First-principles data

Cd7Se5Te2 [R-3m] was studied in r²SCAN, where its V/N equals 24.4 Å^3/atom.
Within r2SCAN+D3(BJ), scandium oxybromide [Imma] is found to have a ΔEf of -3.02 eV atom⁻¹.
Within r2SCAN+D3(BJ)-ATM, YTi2TaO8 [I-4m2] (remark: doubtful: it includes the strain energy of another functional's geometry) is found to have a ΔEf of -3.31 eV atom⁻¹.
Measurements on unstrained TeO2 (P41212) find a static permittivity of 23.4 (single crystal, 298 K). Within GGA-PBEsol, α-tellurium dioxide (+1.2% uniaxial strain along [100]) is found to have a static dielectric constant ε0 of 26.3.
HfTiGe2Te2 [P4mm] was studied in HSE, where its V/N equals 20.1 Å^3/atom.
Within r2SCAN+rVV10+SOC, BaCu2 [Cmmm] is found to have a D(E) averaged from about 0.4 eV below to about 0.4 eV above EF of 0.437 states/eV per atom.
Experiment gives LiCl (Fm-3m) a volume of 17.00 Å³/atom (diffraction). Within HSE, lithium chloride [P6_3mc] is found to have a V/N of 20.6 Å^3/atom.
FeSeS [Pmn2_1] was studied in r²SCAN, where its directional harmonic mean hole mass ⟨1/mh*⟩⁻¹ equals 0.750 m_e.
Within PET-OMat-S (machine-learned potential), SiGe [Imm2] is found to have a V/N of 23.2 Å^3/atom.
Within r2SCAN+D3(BJ), In2Ga2TeSe2S [Cm] is found to have a ΔEf of -0.61 eV atom⁻¹.
Within rev-vdW-DF2, MgLaYAl [F-43m] is found to have a D(E) averaged from about 0.2 eV below to about 0.2 eV above EF of 0.696 states/eV per atom and a mean carrier speed at the Fermi energy of 2.928 10⁵ m/s.
Within vdW-DF3-opt1, Cu2ScAlSe4 [I-42m] (+1% biaxial strain in the (001) plane) is found to have a V/N of 22.6 Å^3/atom.
Within r²SCAN, Hf5Ni [P4/mmm] (on the lattice of Hf5Pd) (remark: without LO-TO splitting) is found to have a highest phonon wavenumber at q = 0 (without LO–TO splitting) of 136 cm^-1.
Within SCAN, Ca2HgNSb [P4/mmm] is found to have a V/N of 21.8 Å^3/atom.
Within GGA-PBEsol, Na2YScSe3S [Pm] is found to have a ΔEf of -1.69 eV atom⁻¹.
As measured, unstrained MgTa2O6 (trirutile, P42/mnm) has a = 4.713, c = 9.187 Å. MgTa2O6 [P42/mnm] (+1.5% biaxial strain in the (001) plane) was studied in r²SCAN, where its lattice parameter a equals 4.795 Å, its unit-cell parameter c equals 9.114 Å, its theoretical density equals 7.642 g cm⁻³, its mean NN distance equals 1.994 Å, its d_min(O–first shell) equals 1.972 Å and its longest O–X distance (X = first-shell neighbor) equals 2.119 Å.
When YCuO2 (R-3m) is measured, a = 3.533, c = 17.136 Å (delafossite). Within r²SCAN, 3R-YCuO2 is found to have a lattice parameter a of 3.533 Å, a unit-cell parameter c of 17.00 Å, a theoretical density of 5.001 g cm⁻³, a mean NN distance of 1.927 Å and an average distance between Y and its 6 nearest neighbours of 2.283 Å.
As measured, unstrained KNbO3 (perovskite type) has a density of 4.62 g/cm³ (X-ray cell volume). As measured, unstrained KNbO3 (tetragonal perovskite, P4mm) has a = 3.997 Å. potassium niobate [P4mm] (+1% uniaxial strain along [001]) was studied in r²SCAN, where its lattice parameter a equals 3.969 Å, its unit-cell parameter c equals 4.148 Å, its theoretical density equals 4.575 g cm⁻³, its mean NN distance equals 2.089 Å, its d_min(Nb–first shell) equals 1.838 Å and its longest Nb–X distance (X = first-shell neighbor) equals 2.310 Å.
SrCu4P2 [R-3m] (on the lattice of BaCu4P2) was studied in r²SCAN, where its D(E) averaged from about 0.2 eV below to about 0.2 eV above EF equals 0.222 states/eV per atom.
Within HISS, Ni6SiSb [P4/mmm] is found to have a D(E) averaged from about 0.2 eV below to about 0.2 eV above EF of 0.272 states/eV per atom, an arithmetic mean of the Voigt and Reuss shear moduli of 87.01 GPa, a polycrystalline Young's modulus (Hill) of 230.7 GPa, an elastic stiffness coefficient c11 of 314.8 GPa, an elastic stiffness coefficient c12 of 167.0 GPa and an elastic stiffness coefficient c13 of 177.8 GPa.
HfInN2 [P4/mmm] was studied in GGA-PBEsol, where its bulk modulus B0 equals 206 GPa.
ScRuNiZn [Pmmm] was studied in rSCAN, where its calculated energy gap equals 0.00 eV.
CuAu-ordered CuAlSe2 [P-4m2] (-1.6% uniaxial strain along [110]) was studied in HSE06+D3 (remark: doubtful: the cell may not be fully relaxed), where its average Poisson strain equals 0.952 %.
Within r²SCAN, Al6P2AsSb3 [P3m1] (+3% biaxial strain in the (11-20) plane) is found to have an εzz (z normal to the (11-20) plane) of -1.542 %.
As measured, unstrained Si (diamond cubic, Fd-3m) has a highest zone-centre phonon of 520.4 cm⁻¹ (Raman spectroscopy). open-framework silicon (Si24) (+0.5% biaxial strain in the (010) plane) was studied in SevenNet-0 (machine-learned potential) (remark: without LO-TO splitting), where its highest phonon wavenumber at q = 0 (without LO–TO splitting) equals 428 cm^-1.
HfSn2S5Se [Cm] (-3% uniaxial strain along [001]) was studied in PET-MAD-S 1.6+D3(BJ) (machine-learned potential) (remark: without LO-TO splitting), where its highest phonon wavenumber at q = 0 (without LO–TO splitting) equals 340 cm^-1.
Sc4S3O4 [Amm2] was studied in mBJ, where its calculated energy gap equals 2.59 eV.
Within r²SCAN, FrPtH2 [Cmcm] is found to have a V/N of 23.3 Å^3/atom.
Within HSE, Cu2GeSTe2 [Imm2] (-1.5% uniaxial strain along [001]) is found to have a D(E) averaged from about 0.2 eV below to about 0.2 eV above EF of 0.131 states/eV per atom, a strain energy of 0.658 meV atom⁻¹ and a uniaxial stress (tension positive) of -0.540 GPa.
Within GGA-PBEsol, LiIrBi2O6 [R3] (-1.2% biaxial strain in the (11-20) plane) is found to have a V/N of 12.3 Å^3/atom.
BaScCu2Si2 [P-3m1] was studied in MACE-MPA-0 (machine-learned potential) (remark: without LO-TO splitting), where its highest phonon wavenumber at q = 0 (without LO–TO splitting) equals 260 cm^-1.
Within r²SCAN, Al2Ga2PAsSb2 [Amm2] is found to have a directional harmonic mean hole mass ⟨1/mh*⟩⁻¹ of 0.172 m_e, a maximum phonon frequency at Γ (simulation cell) of 380.2 cm^-1 and an excess enthalpy over a mechanical mixture of Amm2 Ga4PAsSb2 and Amm2 Al4PAsSb2 of 3.616 meV atom⁻¹.